DFT results

Cu3TaS4 (copper tantalum sulfide) (space group I-42m, #121) / DFT (r2SCAN) / energy of formation -0.7 eV per atom
stannite Cu2ZnSiTe4 / the study of doping limits (r²SCAN, against HSE06's band edges) / n-type doping limit below the conduction-band bottom 0.67 eV / p-type doping limit above the valence-band top -0.11 eV
ZrRh3Ge2 (space group P63/mmc) / DFT (r2SCAN) / energy of formation -0.8 eV per atom
Sn7Ge16TaO48 (space group C2, #5) / DFT (r2SCAN) / net moment 0.0 μB per atom
Ni2Cu (space group P-3m1, #164) / DFT (r2SCAN) / net moment 0.4 μB per atom
LiAlSe2 (lithium aluminum selenide) (space group Pna2_1, #33) / DFT (r2SCAN) / net moment 0.0 μB per atom
PrNiGe3 (space group Cmmm) / DFT (r2SCAN) / density 7.32 g/cm³ / energy above competing phases 5 meV/atom / states at Fermi level 0.27 per eV per atom
CuSiPSe (space group R3m), (01-15) surface / RPBE / surface energy 0.3 J/m²
KAlF4 (potassium tetrafluoroaluminate) (space group P2_1/m, #11) / r²SCAN+rVV10 / bulk modulus 50 GPa
Tl2Te3 (space group Cc) / r²SCAN+rVV10 / density 7.53 g/cm³ / energy above competing phases 43 meV/atom / cohesive energy 2.62 eV/atom [observed: density 7.988 g/cm³ (monoclinic, X-ray density, X-ray diffraction)]
Sc4Pd2In5 (space group Pbam, #55) / DFT (r2SCAN) / volume 21 Å³ per atom
Y3Te2 (space group Pnma, #62) / DFT (r2SCAN) / volume 29 Å³ per atom
Sr3GaAlP4 (space group C2, #5) / r²SCAN+rVV10 / density 3.62 g/cm³ / energy above competing phases 0 meV/atom / cohesive energy 4.11 eV/atom
TiGaGe (space group Cmcm, #63), neutral Ti vacancy defect (VTi), Ti-rich / DFT (r2SCAN) / defect formation energy 2.5 eV
Y3RhGa3 (space group Cmcm, #63) / DFT (r2SCAN) / bulk modulus 84 GPa
SmTh3N4 (space group R-3m, #166) / DFT (r2SCAN) / volume 17 Å³ per atom
(015)-oriented Nb6Mo5Os surface (space group Immm, #71) / DFT (r2SCAN) / surface energy 3.1 J/m²
SrTeO4 (space group Pbcn) / PBE0 / volume 15 Å³ per atom [observed: volume 15.40 Å³/atom (295 K, diffraction)]
CaBi2S2F4 (space group I4/mmm, #139) / DFT (r2SCAN) / net moment 0.0 μB per atom
BiAlTeO6 (space group P312, #149) / r²SCAN+rVV10 (remark: no self-trapped carrier was found) / hole self-trapping energy 0.00 eV
Mg2V4O9 (space group C2/c, #15) / DFT (r2SCAN) / elongation of the equilibrium shape 1.01 / flatness of the equilibrium shape 1.04 / mean surface energy of the equilibrium shape 1.275 J/m² / formation energy of a 5 nm particle -2.640 eV per atom / sphericity of the equilibrium shape 0.94
Si2ON2 (disilicon dinitride oxide) (space group Cmc2_1, #36), Cl interstitial (Cl_{i}) / r²SCAN, against HSE06's band edges / defect's donor level, below the conduction-band bottom 5.24 eV / defect's deepest level, from the nearer band edge 2.01 eV / defect's acceptor level, above the valence-band top 2.01 eV
kesterite-type copper magnesium tin selenide / r²SCAN+rVV10 / energy of formation -0.6 eV per atom
CsMgBr3 (space group P63/mmc), (20-21) surface / r²SCAN+rVV10 / surface energy 0.3 J/m²